Computed values

WV₈ in I4/mmm, vanadium-site Nb (14-fold site), 1/24 substitution by r2SCAN meta-GGA → cell length a 9.049 Å, c 3.017 Å, mean dopant-site bond length (CN = 14) 2.830 Å, relative change in volume per atom 1.305 %
V2AlN in P63/mmc by HSE06 hybrid DFT → density of states N(E) averaged over approximately EF ± 0.2 eV 0.440 states/eV per atom
PbY₇N₈ in P4/mmm, large pair separation by DFT-LDA (remark: doubtful: it includes the strain energy of another functional's geometry) → E_int of the pair (< 0 for attraction) -0.280 eV
Ni₂ScB₂C, (100) thin film, around 8 Å in thickness, indices relative to the ordered structure's axes, outermost Ni exchanged for Pd by HSE06 hybrid DFT → workfunction 4.3 eV
Cd₅Pb₃S₆Te₂ in Cm, S-site As (site 2 of 6), 1/12 substitution by r2SCAN meta-GGA → cell length a 29.51 Å, b 4.320 Å, c 7.281 Å, mean dopant-site bond length (CN = 4) 2.638 Å, relative change in volume per atom 0.100 %
Pd9PtAl4 in P1, middle pair by r2SCAN+D3(BJ) (remark: doubtful: it includes the strain energy of another functional's geometry) → E_int of the pair (< 0 for attraction) -0.012 eV
β-TaNO by HSE12 → computed lowest direct bandgap 3.733 eV [experiment: smallest direct gap = 2.67 eV (powder, optical)]
PdNi2Sn4 in C2/m, (110) surface, 3.9 Å film by GGA-PBEsol → workfunction 4.5 eV